Computed values

HSE predicts that BiP (P-6m2) has a calculated band gap of 0.00 eV. r²SCAN gives AuNaTe4 (P2/c) a calculated band gap of 0.62 eV. r²SCAN gives HgSnSeTe (Ima2) (remark: doubtful: the gap is so narrow that the bands may be crossed or inverted) a calculated band gap of 0.13 eV. r²SCAN gives Co2Ni3Si10 (Immm) (uniaxial strain ε = -1.5% along [100]) a calculated band gap of 0.00 eV. PBE0@PBE gives Nb2O5 (I4/mmm) a calculated band gap of 3.57 eV. In the lab, Nb2O5 (phase not stated) shows a band gap of 3.48 eV. HSE06@PBE predicts that Sn2Ge2SeTe3 (Cm) (-1.6% uniaxial strain along [001]) (remark: doubtful: the k-points may have missed a band edge, or a crossing of bands) has a calculated band gap of 0.67 eV. r²SCAN gives B2 MgTl a calculated band gap of 0.00 eV. In the lab, it shows a band gap of 0 eV (a metal, no gap). HSE gives ordered Ga0.25Al0.75N (P3m1) a calculated band gap of 4.51 eV. In the lab, Ga0.25Al0.75N (alloy, wurtzite, P63mc) shows a band gap of 5.25 eV (film, 300 K, deep-UV photoluminescence). HSEsol predicts that Sr2TiPbO6 (Amm2) (12 GPa) has a calculated band gap of 2.43 eV. DFT-LDA predicts that TiVO4 (Cmmm) (at the lattice parameters of TiNbO4) has a calculated band gap of 0.00 eV. GW (G0W0 from PBEsol) predicts that Ga2AlAs3 (Imm2) (+1.6% uniaxial strain along [010]) has a calculated band gap of 1.58 eV. DFT-LDA predicts that RbZn2AsSe (I-4m2) has a calculated band gap of 0.00 eV.